Within HSE06, a neutral phosphorus vacancy defect in CuZnP₂O₇ (space group C2) (33-atom cell) is found to have a calculated largest energy gap near the Fermi level of 1.935 eV, a calculated ε(lowest unoccupied) − ε(highest occupied) of 1.312 eV, a net μ_spin per cell of 6 Bohr magnetons and a maximum local spin moment of 1.454 Bohr magnetons. A neutral yttrium-on-magnesium antisite defect in MgY₂S₄ (space group Cmc2₁) (28-atom cell) was studied in OFR2, where its calculated largest energy gap near the Fermi level equals 1.222 eV and its calculated ε(lowest unoccupied) − ε(highest occupied) equals 0.000 eV. In the lab, undoped MgY2S4 (phase not stated) shows a band gap of 2.38 eV (monoclinic). Within vdW-DF3-opt1, a selenium dopant on an oxygen site (site 1 of 2) in CdTlN₃O₆ (space group R3) (16.7% Se) is found to have a calculated largest energy gap near the Fermi level of 0.984 eV and a calculated ε(lowest unoccupied) − ε(highest occupied) of 0.984 eV. Within HSE06, KNa2Au3P2 (space group R-3m) is found to have a calculated largest energy gap near the Fermi level of 0.808 eV and a calculated ε(lowest unoccupied) − ε(highest occupied) of 0.808 eV. V2AgO6 (space group P-1) was studied in r²SCAN, where its calculated largest energy gap near the Fermi level equals 1.158 eV and its calculated ε(lowest unoccupied) − ε(highest occupied) equals 0.550 eV. K2NaAg3C6N6 (space group P-31m) was studied in PBEsol+D3(BJ), where its calculated largest energy gap near the Fermi level equals 2.421 eV and its calculated ε(lowest unoccupied) − ε(highest occupied) equals 2.421 eV. Within LDA, a boron dopant on a selenium site (site 2 of 2) in epsilon-InSe (1 in 16) is found to have a calculated largest energy gap near the Fermi level of 0.298 eV and a calculated ε(lowest unoccupied) − ε(highest occupied) of 0.000 eV. In the lab, undoped InSe (P-6m2) shows a band gap of 1.31 eV (4 K, near-band-edge photoluminescence peak). A lead dopant on a bismuth site in Bi₂Se₃O₁₀ (space group C2/c) (1 in 4) was studied in PBEsol, where its calculated largest energy gap near the Fermi level equals 3.136 eV and its calculated ε(lowest unoccupied) − ε(highest occupied) equals 0.181 eV.